{"formula": "Cu3Au-type SnPt3", "xc": "r2SCAN", "average volume per atom [Å³ per atom]": 16.3, "expt.": "volume 16.00 Å³/atom (diffraction)"}
{"formula": "CdLi6Cl8", "sg": "No. 225", "xc": "r²SCAN+rVV10", "average volume per atom [Å³ per atom]": 18.2}
{"formula": "TiV3C", "sg": "Pnma", "xc": "r2SCAN", "average volume per atom [Å³ per atom]": 12.0}
{"formula": "ordered In0.5Ga0.5O", "sg": "No. 166", "xc": "r2SCAN", "average volume per atom [Å³ per atom]": 12.7}
{"formula": "CdHgAsI", "sg": "No. 51", "xc": "r²SCAN+rVV10", "average volume per atom [Å³ per atom]": 33.0}
{"formula": "Zn2TaN3", "sg": "P63mc", "xc": "r2SCAN", "average volume per atom [Å³ per atom]": 12.5}
{"formula": "AlInCu2Se2S2", "sg": "No. 1", "xc": "r2SCAN", "average volume per atom [Å³ per atom]": 21.3}
{"formula": "TiTaC2", "sg": "P-3m1", "xc": "r2SCAN", "average volume per atom [Å³ per atom]": 10.7}
{"formula": "Bi2Pb5Se8", "sg": "No. 164", "xc": "r²SCAN+rVV10", "average volume per atom [Å³ per atom]": 28.9}
{"formula": "Au11Cu54", "sg": "No. 174", "xc": "r2SCAN", "average volume per atom [Å³ per atom]": 12.6}
{"formula": "RhCa16Si7O32", "sg": "No. 1", "xc": "r2SCAN", "average volume per atom [Å³ per atom]": 13.9}
{"formula": "In27AsP26", "sg": "No. 216", "xc": "r²SCAN+rVV10", "average volume per atom [Å³ per atom]": 25.6}
{"formula": "BeZnS2", "sg": "No. 160", "xc": "r2SCAN", "average volume per atom [Å³ per atom]": 17.0}
{"formula": "CuZr3N", "sg": "No. 63", "xc": "r2SCAN", "average volume per atom [Å³ per atom]": 16.6}
{"formula": "PtY2Si", "sg": "No. 38", "xc": "r2SCAN", "average volume per atom [Å³ per atom]": 22.3}
{"formula": "tetragonal PbTiO3", "sg": "P4mm", "xc": "r2SCAN", "average volume per atom [Å³ per atom]": 13.2, "expt.": "volume 12.62 Å³/atom (298 K, diffraction)"}